{"compound": "trigonal ZnCdNF(11-20) slab", "space_group": "P3m1", "system": "slab thickness = 5.1 Å", "method": "DFT-PBEsol", "electron affinity χ [eV]": 4.8}
{"compound": "PbHCl", "space_group": "P63/mmc", "system": "(11-20) surface, 7.8 Å film", "method": "DFT-r2SCAN", "electron affinity χ [eV]": 3.2}
{"compound": "tetragonal RuWO4(001) slab", "space_group": "P-42_1m", "system": "slab thickness = 11.3 Å", "method": "DFT-r2SCAN", "electron affinity χ [eV]": 5.4}
{"compound": "Hg4ZnTe5", "space_group": "Imm2", "system": "(100) surface, 9.0 Å film", "method": "DFT (LDA)", "electron affinity χ [eV]": 4.3}
{"compound": "SnSSe", "system": "sheet", "method": "DFT-PBEsol", "remark": "doubtful", "electron affinity χ [eV]": 5.3}
{"compound": "TlI", "space_group": "Fm-3m", "system": "(001) surface, 10.7 Å film", "method": "revPBE", "electron affinity χ [eV]": 2.8, "experiment": "TlI (Cmcm): electron affinity 3 eV"}
{"compound": "chalcopyrite zinc germanium phosphide(110) slab", "space_group": "I-42d", "system": "slab thickness = 5.8 Å", "method": "PBE+D3", "electron affinity χ [eV]": 5.0, "experiment": "ZnGeP2 (I-42d): electron affinity 3.58 eV"}
{"compound": "monoclinic ordered MoSe1.25S0.75", "space_group": "Cm", "system": "2D sheet, 2-layer slab", "method": "r2SCAN+rVV10", "remark": "doubtful", "electron affinity χ [eV]": 4.0}
{"compound": "monoclinic gallium oxide(100) slab", "system": "slab thickness = 18.2 Å", "method": "DFT-PBE", "electron affinity χ [eV]": 5.1, "experiment": "electron affinity 4 eV (single crystal, (100) face, photoemission spectroscopy)"}
{"compound": "trigonal PtK2C2(11-20) slab", "space_group": "P-3m1", "system": "slab thickness = 10.2 Å", "method": "HSE06@PBE", "electron affinity χ [eV]": 1.5}
{"compound": "alpha-GeSe", "space_group": "Pnma", "system": "sheet, 1 layer", "method": "HSE06@PBE", "electron affinity χ [eV]": 3.1, "experiment": "GeSe (Pnma): electron affinity 4.27 eV (ionisation energy less the band gap)"}
{"compound": "wurtzite MgO", "space_group": "P63mc", "system": "(11-20) surface, 8.3 Å film", "method": "DFT-PBEsol", "electron affinity χ [eV]": 2.6, "experiment": "MgO (Fm-3m): electron affinity 1 eV"}
{"compound": "rhombohedral MgSbSe3", "space_group": "R-3", "system": "2D sheet, 1L", "method": "PBE+D3(BJ)", "electron affinity χ [eV]": 4.8}
{"compound": "K2PtCl6-type rubidium hexachlorotitanate(111) slab", "system": "slab thickness = 11.8 Å", "method": "DFT-PBE", "electron affinity χ [eV]": 4.5}
{"compound": "trigonal PtSeTe(11-20) slab", "space_group": "P3m1", "system": "slab thickness = 3.9 Å", "method": "DFT-PBEsol", "electron affinity χ [eV]": 4.1}
{"compound": "KO4Cl", "system": "(001) film, about 7 Å thick", "method": "DFT (LDA)", "electron affinity χ [eV]": 2.1}
{"compound": "NaCl-type thallium bromide(001) slab", "system": "slab thickness = 13.5 Å", "method": "r2SCAN+SOC", "electron affinity χ [eV]": 2.9}
{"compound": "InGaSbAs", "space_group": "P3m1", "system": "(11-20) surface, 8.7 Å film", "method": "DFT-PBE", "electron affinity χ [eV]": 3.9}
{"compound": "BiSbSeTe2", "system": "2D sheet", "method": "DFT-PBEsol", "electron affinity χ [eV]": 4.5}
{"compound": "orthorhombic Si3GeSn2(100) slab", "space_group": "Imm2", "system": "H-capped slab of thickness 8.2 Å", "method": "DFT (LDA)", "electron affinity χ [eV]": 3.7}
{"compound": "rhombohedral CdGePAs(11-20) slab", "space_group": "R3m", "system": "slab thickness = 10.2 Å", "method": "DFT-PBEsol", "electron affinity χ [eV]": 4.7}
{"compound": "GaB2N3", "space_group": "Imm2", "system": "(100) surface, 8.2 Å film", "method": "DFT-r2SCAN", "electron affinity χ [eV]": 3.4}
{"compound": "AuGaPAs", "space_group": "R3m", "system": "(11-20) surface, 7.8 Å film", "method": "DFT-PBEsol", "electron affinity χ [eV]": 4.7}
{"compound": "monoclinic Ca4PAsI2(010) slab", "space_group": "C2/m", "system": "slab thickness = 4.4 Å", "method": "DFT (LDA)", "electron affinity χ [eV]": 2.1}
{"compound": "gallium nitride (GaN)", "system": "(110)-oriented film, slab thickness of about 8 Å", "method": "WC", "electron affinity χ [eV]": 4.4}
{"compound": "YScInN3", "space_group": "P3m1", "system": "(11-20) surface, 10.0 Å film", "method": "DFT-r2SCAN", "electron affinity χ [eV]": 2.5}
{"compound": "monoclinic ordered Ga0.5Al0.5P0.75As0.25(010) slab", "space_group": "Cm", "system": "slab thickness = 5.9 Å", "method": "HSE06@PBE", "electron affinity χ [eV]": 4.3}
{"compound": "rutile TiO2", "space_group": "P42/mnm", "system": "(100) surface, 11.5 Å film", "method": "HSEsol", "electron affinity χ [eV]": 5.1, "experiment": "TiO2 (rutile, P42/mnm): electron affinity 4 eV (single crystal, vacuum-reduced n-type, derived using Au work function 4.9 eV, Au Schottky barrier height)"}
{"compound": "WMoS4", "system": "sheet, under +2% of biaxial strain in its plane", "method": "DFT-HSE06", "electron affinity χ [eV]": 4.3}
{"compound": "ramsdellite MnO2", "space_group": "Pnma", "system": "(001) surface, 9.2 Å film", "method": "DFT-PBE", "remark": "not the ground state", "electron affinity χ [eV]": 6.1, "experiment": "MnO2 (β, P42/mnm): electron affinity 5.29 eV (pyrolytic, n-type, high vacuum after heat treatment)"}
{"compound": "monoclinic GeSi2N4(010) slab", "space_group": "P2_1/m", "system": "slab thickness = 7.4 Å", "method": "SCAN", "electron affinity χ [eV]": 4.9}
{"compound": "CuPt-ordered InP0.5As0.5(11-20) slab", "system": "slab thickness = 8.4 Å", "method": "DFT (LDA)", "electron affinity χ [eV]": 4.1}